Simulation summary

hybrid DFT (HSE06) gives a sheet of TiSn3Se8 (+1.5% uniaxial strain in its plane, at right angles to a shortest lattice vector) a computed direct gap Eg,dir of 1.227 eV, an E(ε) − E(0) of 1.716 meV per atom and a 2D uniaxial stress σ (positive in tension) of 0.891 N/m.
DFT-PBEsol gives Pt₆GeSi₂ (Cmcm, No. 63) an average volume per atom of 15.7 Å^3/atom.
HISS gives MgHgSi₂P₄ (I4̄, No. 82) a computed direct gap Eg,dir of 2.441 eV and a mh* (harmonic average over directions) of 0.388 mₑ.
DFT (r2SCAN) predicts that Ca₂ZnO₃ (Immm, No. 71) has an effective mass of electrons of 0.38 mₑ.
hybrid DFT (HSE06) gives Ag2CdSiS3Te (Cm) (+0.8% biaxial strain in the (001) plane) a computed band-gap energy of 1.53 eV.
Measurements on unstrained Ba2ZnS3 (Pnma) find a band gap of 3.18 eV (powder, optical absorption spectrum). optB88-vdW gives Ba₂ZnS₃ (Pnma, No. 62) ((001) biaxial strain, ε = -0.8%) a computed band-gap energy of 2.02 eV.
Experiment gives unstrained ZnSiP2 (I-42d) a hole mass of 0.4 m_e (300 K, Hall effect). GLLB-SC predicts that chalcopyrite-type ZnSiP₂ (-2.4% (110) biaxial strain, out-of-plane dimension fixed) has a mh* (harmonic average over directions) of 0.317 mₑ.
Hartree-Fock gives Sr₂Ca₂MgCdP₄ (Cm, No. 8) (uniaxial [100] strain of +2%, laterally clamped) a computed band-gap energy of 7.23 eV.
PET-OMat-S (machine-learned potential) gives CsNa₂AsSe₄ (I4̄2m, No. 121) a formation enthalpy of -0.75 eV per atom.
hybrid DFT (HSE06) gives Au₆In₂Ge (C2/m, No. 12) an average DOS within approximately ±0.2 eV of the Fermi level of 0.262 states/eV per atom.
DD-r2SCANH+SOC predicts that delafossite LaCuO2 (R-3m) (+0.8% biaxial strain in the (10-10) plane) has a computed band-gap energy of 4.51 eV.
SOGGA gives Li₂RaGeSe₄ (I4̄2m, No. 121) (uniaxial [100] strain of -2.4%, laterally clamped) an effective mass of electrons of 0.37 mₑ.
PET-OMat-S (machine-learned potential) predicts that Pb₄SnSTe₄ (I4mm, No. 107) has a frequency of the lowest Γ-point optical mode (negative values denote imaginary frequencies) of -75.17 cm⁻¹.
MN12-SX gives α-CF₄ (C2/c, No. 15) a computed direct gap Eg,dir of 11.85 eV.
DFT (LDA) gives Zn₂SeO (P4̄m2, No. 115) a computed direct gap Eg,dir of 0.730 eV.
PET-OMat-S (machine-learned potential) predicts that YAgCuZn (F4̄3m, No. 216) has a frequency of the lowest Γ-point optical mode (negative values denote imaginary frequencies) of 69.44 cm⁻¹.
DFT (r2SCAN) predicts that Sr₂ZrPt₃Sb₄ (P4̄m2, No. 115) has an average DOS within approximately ±0.2 eV of the Fermi level of 0.425 states/eV per atom.
PBEsol+DMFT predicts that MnN₂Se₂ (P3̄m1, No. 164) ((0001) biaxial strain, ε = +3%) has a largest persistent d-electron local moment in the paramagnet of 3.433 μ_B and a largest unscreened (instantaneous) d-shell local moment of 3.639 μ_B.
DFT-PBEsol predicts that Ti₂Mo₂CN (Imm2, No. 44) has an average DOS within approximately ±0.2 eV of the Fermi level of 0.838 states/eV per atom.
LDA+U gives cubic BaFeO3 (Pm-3m) (+2.4% uniaxial strain along [001]) an average DOS within approximately ±0.2 eV of the Fermi level of 0.341 states/eV per atom, a spin polarization near EF of 13.28 % and a maximum atom-resolved spin moment of 3.785 μ_B.
PET-OMAD-S (machine-learned potential) predicts that In5P2Sb3 (Imm2) (remark: without LO-TO splitting) has a highest-frequency Γ mode without LO–TO splitting of 310 cm⁻¹.
hybrid DFT (HSE06) gives Sc₂O₃ (Pbca, No. 61) (+3.6% (100) biaxial strain, out-of-plane dimension fixed) an effective mass of electrons of 2.64 mₑ.
DFT-PBEsol predicts that WCo₇ (I4/mmm, No. 139) has an average volume per atom of 10.8 Å^3/atom.
WC gives CrRu₃ (Pm3̄m, No. 221) (with the lattice vectors of CrCo₃) a net magnetic moment μ of 0.00 μB per atom.